First-principles data

In experiments on AgAlS2 (I-42d), the volume is 20.80 Å³/atom (diffraction). According to GGA-PBEsol, chalcopyrite AgAlS2 (space group I-42d) has a volume of 20.7 Å³ per atom.